DFT (r2SCAN) run on hexagonal W2TaC3 in P-6m2, (11-20) face, film 4.4 angstroms in thickness (remark: doubtful: it includes the strain energy of another functional's geometry) finished: surface energy = 3.6 J/m2
r²SCAN+rVV10 run on monoclinic RhRuO4 in P21/c, (001) face, film 7.7 angstroms in thickness (remark: doubtful: it includes the strain energy of another functional's geometry) finished: surface energy = 1.9 J/m2
DFT (PBEsol) run on orthorhombic PtIrGe2 in Pmn21, (100) face, film 3.7 angstroms in thickness finished: surface energy = 1.3 J/m2
DFT (PBEsol) run on hexagonal lutetium in P63/mmc, (0001) face, film 8.0 angstroms in thickness finished: work function = 3.4 eV [observed: Lu (hcp, P63/mmc): work function 3.3 eV]
EAM (force field) run on monoclinic Pd3Co2Fe in Cm finished: shear modulus (Hill average) = 47.15 GPa, Young's modulus (Hill average) = 129.8 GPa, highest zone-centre vibration of the computed cell = 249.9 cm⁻¹, energy of mixing from FeCo5 and FePd5 in the Cm structure = 32.25 meV/atom, Poisson's ratio (Hill average) = 0.376, longitudinal speed of sound in a polycrystal = 4.794 km/s
DFT (PBE) run on anti-NiAs-type niobium nitride, (10-10) face, film 5.2 angstroms in thickness finished: mean distance to the nearest neighbour = 2.132 Å, distance between the film's outermost nuclei = 3.779 Å, shortest distance between two atoms = 2.116 Å
DFT (PBEsol) run on hexagonal Si2CGe in P63mc, N_C defect, 1/8 substitution (remark: doubtful: it includes the strain energy of another functional's geometry) finished: substitution energy = -0.3 eV
DFT (PBE) run on NaCl-type yttrium bismuthide, (001) face, film 9.5 angstroms in thickness finished: work function = 3.8 eV
DFT (PBEsol) run on alpha-arsenic, (11-20) face, film 9.5 angstroms in thickness (remark: doubtful: it includes the strain energy of another functional's geometry) finished: surface energy = 0.7 J/m2
DFT (LDA) run on hexagonal molybdenum mononitride in P63/mmc, N_i[0] defect, nitrogen-rich, 32 atoms/cell (remark: doubtful: it includes the strain energy of another functional's geometry) finished: formation energy = 2.3 eV
PBE0@PBE run on trigonal ZnCdSe2 in P3m1, (11-20) face, film 8.4 angstroms in thickness finished: electron affinity = 3.6 eV
PBE0@PBE run on tetragonal AlNO4 in I-4 finished: calculated smallest direct gap = 9.133 eV
rVV10 run on orthorhombic chromium(III) oxychloride in Pmmn, sheet, 3L finished: cleavage energy = 0.3 J/m2
DFT (PBE) run on PdNiGeSi in Pmn21, (100) surface, 6.8 Å film finished: density of states within about 0.2 eV of the Fermi level = 0.435 states/eV per atom
r²SCAN+rVV10 run on cubic Al2Pd in Fm-3m, (311) face, film 8.9 angstroms in thickness finished: density of states within about 0.2 eV of the Fermi level = 0.454 states/eV per atom
DFT (LDA) run on GeSiN2O in P21 (remark: doubtful: it includes the strain energy of another functional's geometry) finished: formation energy = -1.4 eV/atom
PBE0@PBE run on orthorhombic ZnMgO2 in Pmn21, (100) face, film 9.9 angstroms in thickness finished: calculated smallest direct gap = 4.576 eV [observed: ZnMgO2 (alloy, P63mc): band gap 4.5 eV (film)]
DFT (PBE) run on hexagonal HfZrN2 in P-6m2 finished: density of states within about 0.4 eV of the Fermi level = 0.262 states/eV per atom
HSE06@PBE run on SiO2 in Pna21, (100) surface, 5.1 Å film finished: calculated smallest direct gap = 7.501 eV [observed: bulk SiO2 (P42/mnm): optical gap 8.75 eV (single crystal, 290 K, optical absorption threshold)]
PET-MAD-S 1.6+D3(BJ) (machine-learned potential) run on hexagonal WSTe in P63mc, sheet, 4L finished: cleavage energy = 0.5 J/m2
DFT (PBEsol) run on hafnium tritelluride, V_Hf[0] defect in a sheet, supercell size: 32 atoms finished: work function = 4.9 eV
DFT (r2SCAN) run on rhombohedral AlCu in R-3m, (11-20) face, film 4.1 angstroms in thickness finished: work function = 4.6 eV
PET-OMAD-S (machine-learned potential) run on VWGe2Si2 in P4/mmm, (110) surface, 6.8 Å film finished: surface energy = 2.0 J/m2
DFT (r2SCAN) run on tetragonal In2PAs in P-4m2, V_P[0] defect, vs. pure elements, 32 atoms/cell finished: formation energy = 3.0 eV
DFT (PBEsol) run on cubic germanium nitride in I-43d finished: volume = 11 Å³/atom
DFT (PBEsol) run on trigonal MnSiSb2 in P3m1, (11-20) face, film 8.1 angstroms in thickness finished: work function = 4.6 eV
MACE-MPA-0 (machine-learned potential) run on matlockite-type SrFCl in P4/nmm, (100) face, film 8.3 angstroms in thickness finished: surface energy = 0.4 J/m2
DFT (PBEsol) run on wurtzite mercury sulfide, (10-10) face, film 14.4 angstroms in thickness finished: surface energy = 0.2 J/m2
AM05 run on tetragonal zirconium(IV) nitride in I41/amd, C_N defect, 1/16 substitution (remark: doubtful) finished: net spin moment of the cell = 0.393 μB, largest spin moment on one atom = 0.174 μB
DFT (r2SCAN) run on HfSi2, (001) film, about 9 Å thick, with Ti for the outermost Hf finished: density of states within about 0.2 eV of the Fermi level = 0.368 states/eV per atom
rev-vdW-DF2 run on ZnHg5Te6 in P1 finished: calculated band gap = 0.4 eV
PET-MAD-S 1.6 (machine-learned potential) run on monoclinic Ru4HfSrSi4 in C2/m, (010) face, film 8.3 angstroms in thickness finished: surface energy = 2.1 J/m2